Computed values

chalcopyrite CuGaS$_{2}$ (space group I-42d) / revPBE0 / calculated largest spacing between adjacent energy levels near the Fermi level 2.898 eV / calculated energy separation between the highest filled and lowest empty states 2.898 eV; vs measured: band gap 2.33 eV
SnGe$_{5}$ (space group P2$_{1}$), Sb replacing Ge (site 5 of 5), 1 in 20 / HSE / calculated largest spacing between adjacent energy levels near the Fermi level 0.486 eV / calculated energy separation between the highest filled and lowest empty states 0.000 eV
Na2Ga2GeS6 (space group Fdd2) / LDA / calculated largest spacing between adjacent energy levels near the Fermi level 2.412 eV / calculated energy separation between the highest filled and lowest empty states 2.412 eV; vs measured: band gap 3.29 eV (orthorhombic)
Zn$_{3}$Sn$_{2}$O$_{7}$ (space group Cmc2$_{1}$) / HSE / calculated largest spacing between adjacent energy levels near the Fermi level 2.994 eV / calculated energy separation between the highest filled and lowest empty states 2.994 eV
PdTeO$_{3}$ (space group P2$_{1}$/m), N replacing O (3-fold site), 1 in 18 / HSE / calculated largest spacing between adjacent energy levels near the Fermi level 1.518 eV / calculated energy separation between the highest filled and lowest empty states 1.518 eV / cell spin magnetic moment 1 μ_B / largest local magnetic moment (spin contribution) 0.467 μ_B
Zn$_{2}$InPN$_{4}$ (space group Pmn2$_{1}$) / LDA / calculated largest spacing between adjacent energy levels near the Fermi level 1.509 eV / calculated energy separation between the highest filled and lowest empty states 1.509 eV
Ag$_{2}$HgO$_{4}$ (space group I4$_{1}$/a), Zn replacing Ag, 1 in 8 / HSE / calculated largest spacing between adjacent energy levels near the Fermi level 1.204 eV / calculated energy separation between the highest filled and lowest empty states 1.204 eV / cell spin magnetic moment 1 μ_B / largest local magnetic moment (spin contribution) 0.228 μ_B
SrAlSiN$_{3}$ (space group P2$_{1}$), neutral Si vacancy, 48-atom cell / DD-r2SCANH / calculated largest spacing between adjacent energy levels near the Fermi level 1.901 eV / calculated energy separation between the highest filled and lowest empty states 1.549 eV / cell spin magnetic moment 3.999 μ_B / largest local magnetic moment (spin contribution) 0.578 μ_B
Cs$_{2}$SeF$_{4}$Cl$_{2}$ (space group I4/m), O replacing Cl, 1 in 8 / PBE0 (remark: doubtful) / calculated largest spacing between adjacent energy levels near the Fermi level 2.481 eV
2H β-GaSe, B replacing Ga, 1 in 16 / r2SCAN+D3(BJ) / calculated largest spacing between adjacent energy levels near the Fermi level 1.244 eV / calculated energy separation between the highest filled and lowest empty states 1.244 eV; vs measured: undoped GaSe (P63/mmc): band gap 2.0 eV
Mg$_{3}$Cd$_{3}$Zn$_{2}$O$_{8}$ (space group C2/m) / HSE / calculated largest spacing between adjacent energy levels near the Fermi level 2.697 eV / calculated energy separation between the highest filled and lowest empty states 2.697 eV
CdZn7S8 (space group Pm), Hg substituting for Zn (site 4 of 7), 1 in 14 / optB88-vdW / calculated largest spacing between adjacent energy levels near the Fermi level 1.588 eV / calculated energy separation between the highest filled and lowest empty states 1.588 eV